First-principles data

| Compound | Space group | Method | Result | lab value |
|---|---|---|---|---|
| CuPbAg2F8 | P-1 | r²SCAN | Ag-site μ_spin magnitude (incl. SOC) 0.46 Bohr magnetons; Cu-site μ_spin magnitude (incl. SOC) 0.86 Bohr magnetons | - |
| Gd4Zr3O12 | P1 | r²SCAN | total magnetic moment per atom 0.00 Bohr magnetons per atom | - |
| AgTlTe3 | C2/c | r2SCAN+rVV10 | hull distance 52 meV atom⁻¹; cohesive energy (E_coh) 2.70 eV per atom; mass density 7.23 g/cm^3; E_form (SOC) -0.068 eV per atom | - |
| Au5MgTe | P4/mmm | r²SCAN | average QTAIM atomic volume of Mg 5.5 Å^3; average QTAIM atomic volume of Au 21.5 Å^3; average QTAIM atomic volume of Te 27.0 Å^3 | - |
| Zn2Pt9Ni | P4/mmm | r²SCAN | mean Bader charge on nickel atoms 0.56 e; mean Bader charge on platinum atoms -0.24 e; mean Bader charge on zinc atoms 0.81 e | - |
| VGaSc2O6 | R3 | r2SCAN+U | average on-site plus induced spin moment μ_s per V 2 Bohr magnetons | - |
| RhTa2Ti5 | Fmm2 | r²SCAN | Fermi-level DOS including spin-orbit effects 1.26 per eV per atom; atomisation energy per atom including spin-orbit effects 5.58 eV per atom | - |
| ordered Hf0.6Zr0.4 | Cmcm | r²SCAN | absorptive part ε_2 of the interband dielectric function averaged from 800 to 2500 nm 36 | - |
| IrRuLa2Ge4 | Amm2 | r²SCAN | hyperbolic bandwidth 0.00 eV; absorptive part ε_2 of the interband dielectric function averaged from 800 to 2500 nm 27 | - |
| ordered Hf0.75Zr0.25O2 | I-42m | r²SCAN | elastic tensor component C11 493 GPa; elastic tensor component C12 135 GPa; elastic tensor component C13 67.6 GPa; elastic tensor component C33 309 GPa; elastic tensor component C44 17.9 GPa; elastic tensor component C66 71.5 GPa | - |
| TiMnCoRh | F-43m | r²SCAN | volume-normalised absorption cross-section of a small spherical particle in water over 400–700 nm 7.2 μm²/μm³; volume-normalised absorption cross-section of a small spherical particle in water over 700–1350 nm 3.6 μm²/μm³ | - |
| SnPtSr | P-62m | r²SCAN | unscreened plasma frequency 3.75 eV; rms band velocity at the Fermi level 5.78 ×10⁵ m/s; bulk resistivity × electron mean free path 22.2 ×10⁻¹⁶ Ω m²; smallest intraband plasma frequency 3.12 eV; maximum plasma frequency 4.02 eV; ρ × λ (best axis) 20.8 ×10⁻¹⁶ Ω m² | - |
| K3InW2O9 | P-3m1 | r²SCAN | electron density-of-states effective mass 1.0 m_0; N_C (300 K) 2.6e+19 cm^-3; energy difference between the first and second conduction bands 0.19 eV; m_h 2.3 m_0; hole DOS mass m_dh 7.2 m_0; effective density of states for holes at room temperature 4.9e+20 cm^-3 | - |
| TaBa2S4 | I4/mmm | r2SCAN+rVV10 | mean Bader charge on barium atoms 1.50 e; mean Bader charge on tantalum atoms 2.03 e; mean Bader charge on sulfur atoms -1.26 e | - |
| MnMg30CaO32 | P4/mmm | r2SCAN+U | onset of opposite-spin states below the top of the valence band 1.91 eV; fully spin-polarised energy range at the bottom of the conduction band 0.08 eV | - |
| Fe5WTi2B2 | P4/mbm | r²SCAN | V_zz at the B nucleus -0.11 ×10²¹ V/m²; (V_xx − V_yy)/V_zz at the B site 0.17; B quadrupolar coupling constant C_Q (absolute value) 0.104 MHz; highest ν_NQR(B) 0.052 MHz | - |
| SnInZn2Pd4 | P4/mmm | r²SCAN | unscreened plasma frequency 7.35 eV; rms band velocity at the Fermi level 9.96 ×10⁵ m/s; bulk resistivity × electron mean free path 9.26 ×10⁻¹⁶ Ω m²; smallest intraband plasma frequency 7.03 eV; maximum plasma frequency 7.50 eV; ρ × λ (best axis) 8.92 ×10⁻¹⁶ Ω m² | - |
| FeZn2Ga | I4/mmm | r²SCAN | V_zz at the Fe nucleus -4.97 ×10²¹ V/m²; (V_xx − V_yy)/V_zz at the Fe site 0.00; V_zz at the Zn nucleus -0.74 ×10²¹ V/m²; (V_xx − V_yy)/V_zz at the Zn site 0.00; Zn quadrupolar coupling constant C_Q (absolute value) 2.18 MHz; highest ν_NQR(Zn) 0.653 MHz | - |
| ZnPd4Sc2Ca | R-3m | r²SCAN | hyperbolic bandwidth 0.00 eV; absorptive part ε_2 of the interband dielectric function averaged from 800 to 2500 nm 33 | - |
| TaSBr | F-43m | r²SCAN | number of electrons in occupied 5d states per Ta atom 3.9; DOS-weighted average of E − E_VBM over occupied Ta 5d states -3.32 eV; number of electrons in occupied 3p states per S atom 4.4; DOS-weighted average of E − E_VBM over occupied S 3p states -4.24 eV; number of electrons in occupied 4p states per Br atom 5.3; DOS-weighted average of E − E_VBM over occupied Br 4p states -4.61 eV | - |
| CuYbPbSe3 | Pnma | r²SCAN | volume 24.2 Å³/atom | - |
| FeNiMg30O32 | P4/mmm | r2SCAN+U | total magnetic moment per atom 0.03 Bohr magnetons per atom | - |
| CoVTi2 | P4/mmm | r²SCAN | V_zz at the Ti nucleus 0.85 ×10²¹ V/m²; (V_xx − V_yy)/V_zz at the Ti site 0.81; Ti quadrupolar coupling constant C_Q (absolute value) 5.10 MHz; highest ν_NQR(Ti) 1.02 MHz; V_zz at the V nucleus 3.56 ×10²¹ V/m²; (V_xx − V_yy)/V_zz at the V site 0.00 | - |
| SrRb2As2O7 | C2/c | r²SCAN | conduction-band effective mass at 2° from the c axis 0.48 m_0; effective electron mass m*_e (⊥ to that direction) 0.49 m_0 | - |
| MgMnO3 | R-3 | HSE | maximum absolute site-projected moment within Mn spheres 2.65 Bohr magnetons | ordered moment 2.527 μB (for Mn, 3 K, powder neutron diffraction) |
| RbFrAt2O6 | Pm | r²SCAN | calculated smallest direct gap 2.43 eV; bandgap calculated with spin–orbit coupling (SOC) 1.54 eV; calculated direct band gap with SOC 1.54 eV | - |
| NiZnLiF6 | P42nm | r2SCAN+U | Ni local moment 0.95 Bohr magnetons | - |
| C32H32N2O3 | C2 | r²SCAN | r2SCAN-calculated gap in the absence of spin-orbit effects 3.63 eV | - |
| InIr4La | F-43m | HSE | calculated E_g 0.00 eV | - |
| Bi3Zr5S | P63/mcm | r²SCAN | interband ε_2 at 3 eV 12; interband ε_2 at 5 eV 13 | - |
| BiIn | P63/m | r2SCAN+rVV10 | ρλ product along the least favorable axis 20.4 ×10⁻¹⁶ Ω m² | - |
| Cu3LaCs2F12 | R-3m | r²SCAN | magnetization 0.16 T; spin polarization at E_F -100 % | - |